Calculated properties

[r²SCAN+SOC] RhZrHf2 (P4/mmm), +0.8% [110] uniaxial strain: V/N = 19.8 Å3/atom
[AM05] AlPtMo5Nb (Pmm2): density of states N(E) averaged over approximately EF ± 0.2 eV = 0.889 states/eV per atom
[SevenNet-0 (machine-learned potential)] cubic perovskite SrFeO3 (Pm-3m), -3% biaxial strain in the (110) plane: V/N = 11.6 Å3/atom
[PET-OMat-S+D3(BJ) (machine-learned potential)] Hf3Zr2S6Se4 (P3m1): Hill shear modulus = 28.20 GPa, modulus of elasticity (Hill average) = 68.84 GPa, elastic modulus C11 = 127.6 GPa, elastic modulus C12 = 28.25 GPa, elastic modulus C13 = 11.86 GPa, elastic modulus C33 = 51.16 GPa
[HSE] ordered AgSn0.5Ge0.5Br3 (R3) (remark: without LO-TO splitting): highest-frequency Γ mode without LO–TO splitting = 213 cm^-1
[GGA-PBEsol] chalcopyrite CuBSe2, under biaxial strain of -1.5% in the (100) plane (remark: without LO-TO splitting): highest-frequency Γ mode without LO–TO splitting = 596 cm^-1
[r²SCAN+rVV10] Ni3AgN (Pm-3m): magnetic moment per atom = 0.24 μB per atom
[GGA-PBEsol] ordered ScTe0.5Se0.5 (P-6m2): density of states N(E) averaged over approximately EF ± 0.2 eV = 0.711 states/eV per atom, mean Fermi speed = 3.019 10⁵ m/s, Hill shear modulus = 44.80 GPa, modulus of elasticity (Hill average) = 113.1 GPa, Drude plasma energy ħω_p averaged over directions = 3.002 eV, Drude plasma frequency for light polarized in the basal plane = 2.874 eV
[r²SCANh] Na2YAgI6 (R3): theoretical Eg = 4.09 eV
[HSE] PtHf (Pmma): V/N = 18.4 Å3/atom [lab value: PtHf (Pm-3m): volume = 16.85 Å³/atom (diffraction)]
[GGA-PBEsol] Zn2Pt3PdSc4 (Cm): density of states N(E) averaged over approximately EF ± 0.4 eV = 0.638 states/eV per atom, Hill shear modulus = 44.65 GPa, modulus of elasticity (Hill average) = 120.5 GPa, largest normal-mode wavenumber at the simulation cell's Brillouin-zone center = 271.1 cm^-1, enthalpy of mixing ΔH_mix from the Immm end members Sc2Pd2Zn and Sc2Pt2Zn = -3.94 meV/atom, polycrystalline Poisson's ratio ν (Hill average) = 0.349
[GGA-PBEsol] CsKAuSb (P21/m): formation enthalpy = -0.48 eV atom⁻¹
[HSE] ordered Cd0.5Hg0.25Zn0.25Se (Cm), under biaxial strain of +1.6% in the (001) plane (remark: without LO-TO splitting): highest-frequency Γ mode without LO–TO splitting = 196 cm^-1
[HSEsol] GaNi2Pd (P4/mmm), under biaxial strain of -1.6% in the (110) plane: V/N = 12.1 Å3/atom
[PET-OMat-S (machine-learned potential)] ordered Hg0.4Zn0.6S0.2Se0.8 (R3m): formation enthalpy = -0.48 eV atom⁻¹
[r²SCAN] ordered Mo2Si0.5Ge0.5 (I422): V/N = 14.8 Å3/atom
[HSE] InAuAs2 (P2/m): density of states N(E) averaged over approximately EF ± 0.2 eV = 0.306 states/eV per atom
[rev-vdW-DF2] ordered Hf0.5Zr0.5Se1.5Te0.5 (P3m1) (remark: without LO-TO splitting): highest-frequency Γ mode without LO–TO splitting = 247 cm^-1
[r²SCAN] GaB2NSb2 (P3m1): calculated density = 5.921 g cm⁻³, average nearest-neighbor distance = 1.992 Å, lattice constant a = 3.579 Å, unit-cell parameter c = 8.822 Å, first-shell ⟨d⟩ at the Sb site = 2.245 Å
[GGA-PBEsol] Hg2MgZn3S6 (Cm), +6.75% shear strain between [001] and [010]: E_strain = 6.566 meV/atom, shear component of the stress tensor = 1.439 GPa
[r²SCAN] Al3B2P5 (Imm2): lattice constant a = 3.573 Å, b lattice parameter = 18.40 Å, unit-cell parameter c = 5.077 Å, calculated density = 2.561 g cm⁻³, average nearest-neighbor distance = 2.124 Å
[r²SCAN] ordered Sn0.75Ge0.25O2 (Pmmm): frequency of the lowest Γ-point optical mode (negative values denote imaginary frequencies) = 89.93 cm^-1
[r²SCAN+D3(BJ)] ZnAl2O4 spinel (Fd-3m), -1.5% uniaxial strain along [111] (remark: without LO-TO splitting): highest-frequency Γ mode without LO–TO splitting = 798 cm^-1 [lab value: unstrained ZnAl2O4 (Fd-3m): highest zone-centre phonon = 758 cm⁻¹ (single crystal, Raman)]
[PBE0+SOC] CaHfO3 (R-3): theoretical Eg = 7.39 eV
[GGA-PBEsol] Rb2GeCl5Br (I4mm): V/N = 27.9 Å3/atom
[MACE-MPA-0 (machine-learned potential)] Zn2CuRu (P4/mmm): elastic modulus C44 = 109.0 GPa, polycrystalline Poisson's ratio ν (Hill average) = 0.323, longitudinal wave speed cL in a polycrystal = 5.028 km/s, vt (polycrystal) = 2.573 km/s, Debye temperature (elastic) = 361.7 K
[r²SCAN] ordered ZnIn0.5Al1.5O4 (R-3m): formation enthalpy = -2.56 eV atom⁻¹
[r²SCAN] In6ZrLi (P4/mmm): ρph(300 K) in the ab plane = 29.20 μΩ·cm, phonon resistivity ρph parallel to c at T = 300 K = 22.54 μΩ·cm, e-ph coupling constant = 0.492, electron mean free path λ (300 K) = 6.800 nm
[DFT-LDA] LaBa (P-3m1): V/N = 41.4 Å3/atom
[DFT-LDA] ZrMg2O4 (C2/m): vt (polycrystal) = 3.976 km/s, Debye temperature (elastic) = 572.0 K
[HSE] Ga4In2N4SbP (Cm): formation enthalpy = -0.08 eV atom⁻¹
[GGA-PBEsol] AgPdNi3 (C2/c) (remark: doubtful: it relaxed to a cell whose proportions differ from the given one's by over 8%): V/N = 12.6 Å3/atom